DFT results

When Co4Pt3Ni (Immm) is calculated with EAM (force field) (remark: without LO-TO splitting), the highest optical phonon frequency at Γ is 264 cm^-1. We ran MACE-MPA-0 (machine-learned potential) on CdHgSSe (P3m1) ((0001) biaxial strain, ε = -1.6%) (remark: without LO-TO splitting) and found that its highest optical phonon frequency at Γ is 230 cm^-1. When PdAgCu3 intermetallic (C2/c) is calculated with MACE-MPA-0 (machine-learned potential) (remark: without LO-TO splitting), the highest optical phonon frequency at Γ is 218 cm^-1. We ran PET-OMat-S (machine-learned potential) on iron aluminum germanide (Fe6AlGe) (P4/mmm) (remark: without LO-TO splitting) and found that its highest optical phonon frequency at Γ is 340 cm^-1. When silver iron tin selenide (AgFeSnSe4) (Imma) is calculated with PET-OMat-S (machine-learned potential) (remark: without LO-TO splitting), the highest optical phonon frequency at Γ is 246 cm^-1. We ran PET-OMat-S+D3(BJ) (machine-learned potential) on Hf3PtS2Se6 (P2/m) (remark: without LO-TO splitting) and found that its highest optical phonon frequency at Γ is 312 cm^-1. When palladium fluoride (PdF2) (P42/mnm) (keeping the NiF2 lattice) is calculated with SevenNet-0 (machine-learned potential) (remark: without LO-TO splitting), the highest optical phonon frequency at Γ is 641 cm^-1. We ran GGA-PBEsol on MgSiO3 orthopyroxene (+3% [010]/[001] shear strain) (remark: without LO-TO splitting) and found that its highest optical phonon frequency at Γ is 1122 cm^-1. In experiments on unstrained MgSiO3 (Pbca), the highest zone-centre phonon is 1152 cm⁻¹ (60 K, polarised infrared reflectance).